First-principles data

Crystal & Symmetry & System & Theory & Remark & Result & measured \\
\hline
NiCuZn$_{2}$ & Pmmm & biaxially strained by +1.2% in the (010) plane & GGA-PBE & - & longest distance from Cu to its first shell of neighbours 2.749 Å; strain normal to the (010) plane -1.875 % & - \\
Cu$_{2}$Pt$_{3}$ & P$\bar{3}$m1 & - & EAM (force field) & - & elastic constant C44 43.84 GPa; Poisson's ratio (Hill average) 0.426; longitudinal speed of sound in a polycrystal 3.803 km/s; transverse speed of sound in a polycrystal 1.362 km/s; elastic Debye temperature 191.7 K & - \\
Hg$_{5}$S$_{3}$SeTe & R3m & - & PET-OMat-S (machine-learned potential) & - & volume 29.6 Å³ per atom & - \\
Hf$_{5}$ZrN$_{6}$ & P$\bar{6}$m2 & at a pressure of 4 GPa & r²SCAN & - & volume 11.4 Å³ per atom & - \\
LuIn$_{2}$AlO$_{6}$ & R3 & - & r²SCAN & - & electron effective mass 0.31 electron masses & - \\
rock salt rubidium bromide & Fm$\bar{3}$m & biaxially strained by -1% in the (001) plane & SevenNet-l3i5 (machine-learned potential) & - & energy relative to the unstrained cell 0.813 meV/atom; mean in-plane stress, positive in tension -0.302 GPa & - \\
MgHgZn2Te4 & P-4m2 & - & PBE+D3 & - & volume 30.9 Å³ per atom & - \\
SiGe$_{7}$ & P$\bar{4}$3m & - & GFN1-xTB (tight binding) & without LO-TO splitting & highest zone-center phonon 306 cm⁻¹ & - \\
CuTaCo$_{2}$ & P4/mmm & - & r²SCAN+rVV10 & - & density of states within about 0.2 eV of the Fermi level 0.460 states/eV per atom; mean Fermi velocity 3.645 10⁵ m/s; spin polarisation near the Fermi level -11.91 %; largest spin moment on one atom 0.790 μB & - \\
ψ-Au$_{3}$In$_{2}$ & - & +2% biaxial (0001) strain at constant perpendicular cell length & GGA-PBE & - & density of states within about 0.2 eV of the Fermi level 0.306 states/eV per atom; mean in-plane stress, positive in tension 3.164 GPa & - \\
LiNbO2 & P3m1 & at 4 GPa & PBE+D3(BJ) & - & lattice constant a 2.867 Å; lattice constant c 21.21 Å; density 5.798 g/cm³; mean distance to the nearest neighbour 2.048 Å; shortest distance from O to its first shell of neighbours 1.915 Å; longest distance from O to its first shell of neighbours 2.147 Å & - \\
Pb$_{3}$HfTi$_{2}$O$_{9}$ & Pmm2 & - & SCAN & doubtful & hole mass (harmonic mean over directions) 0.521 m_e & - \\
scandium aluminate (ScAlO$_{3}$) & R32 & at a pressure of 4 GPa & GGA-PBEsol & doubtful & hole mass (harmonic mean over directions) 1.721 m_e & - \\
Pb2SSe & P4/mmm & - & GGA-PBEsol & - & volume 27.1 Å³ per atom & - \\
NaCdSb & Pnma & +1.6% biaxial strain in the (001) plane & GGA-PBEsol & without LO-TO splitting & highest zone-center phonon 153 cm⁻¹ & - \\
CoPd & P4/mmm & biaxially strained by +1% in the (001) plane & GGA-PBEsol & - & density of states within about 0.2 eV of the Fermi level 1.284 states/eV per atom; mean Fermi velocity 3.171 10⁵ m/s; spin polarisation near the Fermi level -78.26 %; largest spin moment on one atom 1.900 μB; energy relative to the unstrained cell 2.361 meV/atom; mean in-plane stress, positive in tension 2.796 GPa & unstrained CoPd (phase not stated): ordered moment = 1.97 μB (for Co, neutron diffraction) \\
GaB$_{5}$N$_{6}$ & P$\bar{6}$2m & biaxially strained by -0.8% in the (11$\bar{2}$0) plane & SCAN & - & hole mass (harmonic mean over directions) 0.927 m_e & - \\
BeVCrO$_{4}$ & P2$_{1}$/c & - & PBE+U & - & formation energy -2.65 eV per atom & - \\
Cu3Au-type PdCu$_{3}$ & - & biaxially strained by +1% in the (001) plane & MEAM (force field) & - & volume 12.1 Å³ per atom & unstrained PdCu3 (Pm-3m): volume = 12.56 Å³/atom (diffraction) \\
molybdenum diselenide (MoSe$_{2}$) & - & two-dimensional structure, strained +0.75% along both in-plane axes & HSE06@PBE & - & electron affinity 3.66 eV & - \\
Fe2IrPd & P4/mmm & -1.6% biaxial strain in the (001) plane & RPBE & doubtful: the average over energy may be far from the value at the Fermi level itself, and can even change the other way & density of states within about 0.4 eV of the Fermi level 0.770 states/eV per atom & - \\
Pb$_{2}$AlTaO$_{6}$ & P4/mmm & - & GGA-PBE & - & bulk modulus 175 GPa & - \\
Sr3HfSn2O9 & P4/mmm & - & GGA-PBEsol & - & electron effective mass 0.27 electron masses & - \\
NbZrCrN3 & I4mm & -0.5% biaxial strain in the (001) plane & GGA-PBE & - & strain normal to the (001) plane 0.367 % & - \\
triclinic nickel metavanadate & - & - & PBE+U & - & lattice constant a 4.869 Å; lattice constant b 7.264 Å; lattice constant c 8.959 Å & a = 4.789, b = 7.162, c = 8.816 Å (powder, X-ray diffraction, on the paper's own axes) \\
hafnium silicate (HfSiO$_{4}$) & Imm2 & fixed GeSiO$_{4}$ cell & TPSS & - & electron effective mass 0.66 electron masses & - \\
Fe$_{3}$TlTe$_{3}$ & P6$_{3}$/m & - & LDA & - & density of states within about 0.4 eV of the Fermi level 0.721 states/eV per atom; spin polarisation near the Fermi level 37.63 %; largest spin moment on one atom 2.009 μB & - \\
GaAlO$_{3}$ & R3m & +1.6% biaxial (11$\bar{2}$0) strain at constant perpendicular cell length & HSE06@PBE & - & theoretical smallest direct gap 4.422 eV & GaAlO3 (alloy, R-3c): band gap = 6.45 eV (film, XPS energy-loss onset) \\
SnGe$_{2}$Si$_{3}$N$_{8}$ & Pm & - & r²SCAN0 & - & theoretical smallest direct gap 4.968 eV & - \\
Sr$_{2}$NbRuO$_{6}$ & I4/m & - & SevenNet-l3i5 (machine-learned potential) & - & formation energy -2.36 eV per atom & - \\
La$_{3}$Sc & Imm2 & +2.4% [010] uniaxial strain, lateral dimensions fixed & r²SCAN & - & mean Fermi velocity 1.827 10⁵ m/s; energy relative to the unstrained cell 3.210 meV/atom; uniaxial stress, positive in tension 1.276 GPa & - \\
LuNbC2 & R-3m & - & LDA (VWN) & - & density of states at the Fermi level 0.168 states/eV per atom; mean Fermi velocity 5.167 10⁵ m/s & - \\